r2SCAN gives ordered Hg0.6Zn0.4Se (space group Cm) (+2% uniaxial deformation along [100]) a lattice constant a of 14.30 angstrom, a unit-cell parameter b of 4.192 angstrom, a lattice parameter c of 10.36 angstrom, a theoretical density of 6.978 g/cm3, an average nearest-neighbor distance ⟨dNN⟩ of 2.529 angstrom and a shortest Hg nearest-neighbour distance of 2.671 angstrom.
MACE-MPA-0 (machine-learned potential) predicts that MnB2 (space group P6/mmm) (+2.4% uniaxial strain along [0001]) has a volume per atom of 7.3 A^3/atom. In the lab, unstrained MnB2 (P6/mmm) shows a volume of 7.93 Å³/atom (diffraction).
r2SCAN predicts that FeIr2Co (space group Pmmn) has a magnetic moment per atom of 1.03 μB per atom.
HSE06 gives Pb4Ga4GeS12 (space group P-421c) (biaxially strained by +3.6% in the (001) plane, cell otherwise fixed) a lowest zone-center optical phonon frequency (negative if imaginary) of 22.77 cm^-1.